Computed values

Sn2CuAuPd (space group P3m1, #156)
functional: BLYP
volume: 21.8 Å³/atom

IrRhZnGa (space group F-43m)
functional: PET-MAD-S 1.6 (machine-learned potential)
volume: 13.5 Å³/atom

trigonal Se (space group P3_121, #152), at 2 GPa
functional: PET-MAD-S 1.6+D3(BJ) (machine-learned potential)
volume: 24.5 Å³/atom
measured: Se (P3221) at ambient pressure: volume = 27.10 Å³/atom (diffraction)

AgHg2Cu3 (space group P-3m1)
functional: r²SCAN+SOC
volume: 15.4 Å³/atom

AgPS (space group Pnma)
functional: hybrid DFT (HSE06)
volume: 21.0 Å³/atom

CsPSO2 (space group Immm, #71)
functional: PBEsol+D3(BJ)
remark: doubtful: it relaxed to a cell whose proportions differ from the given one's by over 8%
volume: 22.2 Å³/atom
measured: CsPSO2 (P21/c): volume = 23.69 Å³/atom (diffraction)

Sr6Ag3AlSn2 (space group C2)
functional: DFT (r2SCAN)
volume: 33.2 Å³/atom

Ir2CaSiGe (space group I4mm, #107)
functional: N12
volume: 16.8 Å³/atom

SiO2 (space group Ibam, #72)
functional: rigid-ion Morse (force field)
volume: 12.1 Å³/atom
measured: SiO2 (P3221): volume = 13.03 Å³/atom (diffraction)

epsilon-Ti2N (space group P4_2/mnm, #136), (110) in-plane biaxial strain of -3%
functional: MACE-MPA-0 (machine-learned potential)
volume: 11.8 Å³/atom
measured: unstrained Ti2N (P42/mnm): volume = 12.37 Å³/atom (diffraction)

Hg2Zn3S5 (space group R3m), -1% uniaxial strain along [11-20]
functional: Stillinger-Weber (force field)
volume: 21.7 Å³/atom

Ga3Al2P4Sb (space group R3m)
functional: SOGGA
volume: 21.6 Å³/atom

ullmannite-type IrSbSe (space group P213)
functional: LAK
volume: 21.0 Å³/atom

TlCs4F5 (space group I4, #79)
functional: DFT (r2SCAN)
volume: 26.0 Å³/atom

BaO (space group F-43m)
functional: vdW-DF3-opt1
volume: 25.7 Å³/atom

Ni2LuB2C (space group I4/mmm, #139)
functional: hybrid DFT (HSE06)
volume: 10.4 Å³/atom